Calculated properties

formula & space group & lab value & theory & remark & magnetic moment per atom [μB per atom] \\
\hline
cubic CoO & Fm-3m & - & r2SCAN+U & in its own antiferromagnetic order & 0.0 \\
C15 ZrCr2 & - & - & BEEF-vdW & - & 0.0 \\
Pb1 Se2 Ta1 & P-6m2 & - & vdW-DF3-opt2 & - & 0.0 \\
Cl1 O1 V1 & Pmmn & - & vdW-DF2 & in its own antiferromagnetic order & 0.0 \\
W5Si3-type V5Si3 & - & - & BEEF-vdW & - & 0.0 \\
jamesonite Pb4FeSb6S14 & - & - & r2SCAN0 & in its own antiferromagnetic order & 0.0 \\
thortveitite-type Mn2P2O7 & - & - & HSE06 & in its own antiferromagnetic order & 0.0 \\
pyrite-type MnSe2 & - & MnSe2 (P-3m1): saturation moment per atom 1.3 μB (monolayer, film, approximate, MBE-grown on GaSe-seeded GaAs) & r2SCAN+rVV10 & in its own antiferromagnetic order & 0.0 \\
Tl2CeP2S7 & P21/c & - & vdW-DF-cx & - & 0.1 \\
Ce1 N1 & Fm-3m & - & revTPSS & - & 0.2 \\
Ni2MnIn & Fm-3m & saturation moment per atom 1.11 μB (L21, spontaneous magnetisation at 4.2 or 5 K) & r2SCAN & - & 1.2 \\
Cr5 Si3 & I4/mcm & - & revPBE+D3 & - & 0.0 \\
Cr2 N1 & P-31m & - & r2SCANh & - & 0.1 \\
Cr3B4 & Immm & - & rev-vdW-DF2 & - & 0.0 \\
F5 Mo1 & C2/m & - & revPBE & it relaxed far from the starting structure & 0.0 \\
monoclinic WO2 & P21/c & - & optB88-vdW & - & 0.0 \\
half-Heusler TiNiSb & - & - & HSE06+D3 & in its own antiferromagnetic order & 0.0 \\
B6 Eu1 & Pm-3m & saturation moment per atom 1 μB (cubic hexaboride) & r2SCANh & - & 1.0 \\
TbMnO3 & Pnma & - & rVV10 & in its own antiferromagnetic order; 4f moments left out & 0.0 \\
Mn2 Ti1 & P63/mmc & - & r2SCAN & in its own antiferromagnetic order & 0.0 \\
MnGeAs2 & I-42d & - & HSE06+D3 & in its own antiferromagnetic order & 0.0 \\
Ce1 Cu2 Si2 & I4/mmm & - & revPBE & in its own antiferromagnetic order & 0.0 \\
B2 RuGa & - & - & optB88-vdW & - & 0.0 \\
Li1 Mn1 O4 P1 & Pnma & - & LDA & in its own antiferromagnetic order & 0.0 \\